Computed values

Crystal & Space group & System & measured & Method & Remark & Result \\
\hline
MoAg & Cmmm & +0.75% shear strain between [010] and [100] & - & PET-MAD-S 1.6 (machine-learned potential) & - & softest optical mode frequency at q = 0 (negative if unstable) 57.67 cm^-1 \\
rhombohedral ordered Sc$_{0.5}$In$_{0.5}$N & R$\bar{3}$m, rhombohedral & uniaxial ε_[0001] = +3%, ε$_⊥$ = 0 & - & DFT (PBE) & - & calculated bandgap energy 1.58 eV \\
monoclinic WReS$_4$ & Pm, monoclinic & - & - & PBE+rVV10L & - & calculated bandgap energy 0.00 eV \\
orthorhombic Ge$_2$Si & Imm2, orthorhombic & - & - & HSE06@PBE & - & calculated E$_g$^dir 1.627 eV \\
Al12As9SbP2 & Pm & +2.4% biaxial strain in the (010) plane & - & r2SCAN meta-GGA & - & calculated bandgap energy 1.43 eV \\
cubic nickel(II) sulfide & Fm$\bar{3}$m, cubic & - & NiS (γ (millerite), R3m): density = 5.348 g/cm³ (298 K, precipitated from weakly acid solution, X-ray lattice constants) & DFT (PBE) & - & crystal density 5.689 g/cm3; mean nearest-neighbor separation 2.366 angstrom; lattice parameter along the a axis 4.732 angstrom; minimum distance from Ni to any other atom 2.366 angstrom \\
rhombohedral ordered Cd$_{0.5}$Zn$_{0.5}$SnO$_3$ & R3, rhombohedral & - & - & PW91 & - & calculated bandgap energy 1.23 eV \\
tetragonal Ge$_3$ZrPtS$_7$ & I4mm, tetragonal & - & - & DFT (PBEsol) & - & formation energy -0.30 eV/atom \\
tetragonal Sr$_2$TiSnO$_6$ & P4/mmm, tetragonal & under 2 GPa & - & PBE+U & doubtful & orientationally averaged effective hole mass (harmonic average) 1.157 mₑ \\
BeSO4 & I-4 & at 4 GPa & - & HSE06@PBE & - & calculated bandgap energy 9.21 eV \\
trigonal Ga$_6$PAs$_5$ & P3m1, trigonal & biaxial ε$_∥$ = +2.4%, (10$\bar{1}$0) plane & - & DFT (PBEsol) & - & volume 23.0 Å^3/atom \\
scheelite-type calcium selenate & - & in the CaMoO$_4$ lattice & - & DFT (PBE) & - & static dielectric constant κ 13.9 \\
orthorhombic CoAgSnSb & Pmn2$_1$, orthorhombic & - & - & DFT-LDA & - & calculated bandgap energy 0.00 eV \\
rhombohedral Mg$_2$TiGeO$_6$ & R3, rhombohedral & - & - & revTPSS & - & calculated bandgap energy 3.32 eV \\
tetragonal MgLu$_2$O$_4$ & I4/mmm, tetragonal & - & - & DFT (PBE) & doubtful & softest optical mode frequency at q = 0 (negative if unstable) -171.8 cm^-1 \\
orthorhombic niobium pentoxide & Pmmn, orthorhombic & - & Nb2O5 (B, C2/c): refractive index = 2.64 (at 632.8 nm) & DFT (PBEsol) & - & softest optical mode frequency at q = 0 (negative if unstable) 37.67 cm^-1; orientationally averaged electronic relative permittivity ε$_r$,∞ 5.331; orientationally averaged refractive index in the long-wavelength limit 2.309 \\
karrooite (MgTi2O5) & Cmcm & +2% biaxial strain in the (100) plane, other dimensions held & - & DFT (PBEsol) & doubtful & electron effective mass 1.89 mₑ \\
rhombohedral GaInO$_3$ & R$\bar{3}$c, rhombohedral & - & - & DFT (PBEsol) & doubtful: it includes the strain energy of another functional's geometry & formation energy -1.71 eV/atom \\
hexagonal NbGa$_2$ & P6/mmm, hexagonal & - & - & DFT (PBEsol) & - & mean density of states in a window of roughly ±0.2 eV centred on E$_F$ 0.509 states/eV per atom; mean magnitude of the group velocity on the Fermi surface 4.558 10⁵ m/s \\
trigonal YbMg$_2$Sb$_2$ & P$\bar{3}$m1, trigonal & biaxial ε$_∥$ = +1.5%, (0001) plane & unstrained YbMg2Sb2 (P-3m1): volume = 28.24 Å³/atom (diffraction) & r2SCAN meta-GGA & - & volume 28.6 Å^3/atom \\
cubic platinum & Fm$\bar{3}$m, cubic & - & - & WC+SOC & doubtful & mean density of states in a window of roughly ±0.4 eV centred on E$_F$ 1.431 states/eV per atom \\
TiW2CN2 & P3m1 & at 2 GPa & - & DFT (PBEsol) & - & volume 11.9 Å^3/atom \\
orthorhombic Tl$_2$Au$_2$SnS$_4$ & Ibam, orthorhombic & - & - & DFT-LDA & - & electron effective mass 0.38 mₑ \\
orthorhombic CdTiH$_3$F$_3$ & Pmmm, orthorhombic & - & - & DFT (PBE) & - & volume 15.8 Å^3/atom \\
orthorhombic K$_2$PdO$_2$ & Immm, orthorhombic & - & - & DFT (PBE) & - & volume 17.9 Å^3/atom \\
orthorhombic AlGaZnO$_4$ & Imma, orthorhombic & - & - & DFT (PBE) & - & calculated E$_g$^dir 3.305 eV \\
trigonal Pb$_2$ZnSeTe$_2$ & P3m1, trigonal & under 3 GPa & - & PBEsol+D3 & - & volume 25.8 Å^3/atom \\
NiPdRh4S8 & F-43m & - & - & MACE-MPA-0 (machine-learned potential) & - & softest optical mode frequency at q = 0 (negative if unstable) 78.03 cm^-1 \\
orthorhombic MnFePt$_2$ & Pmmm, orthorhombic & uniaxial [010] strain of +1.6% & - & DFT-LDA & - & mean density of states in a window of roughly ±0.4 eV centred on E$_F$ 0.740 states/eV per atom; maximum local spin moment 3.550 μ_B \\
InBP2 & P-3m1 & - & - & rVV10 & - & mean density of states in a window of roughly ±0.2 eV centred on E$_F$ 0.414 states/eV per atom \\
trigonal MgZn$_5$S$_5$Te & P3m1, trigonal & - & - & MACE-MPA-0 (machine-learned potential) & - & arithmetic mean of the Voigt and Reuss shear moduli 19.64 GPa; polycrystalline Young's modulus (Hill) 52.82 GPa; elastic modulus C$_{11}$ 84.94 GPa; elastic modulus C$_{12}$ 41.07 GPa; elastic modulus C$_{13}$ 36.12 GPa; elastic modulus C$_{33}$ 117.9 GPa \\
SiPH$_6$F & - & free-standing 2D crystal & - & DFT (PBEsol) & doubtful & ionization energy 7.24 eV \\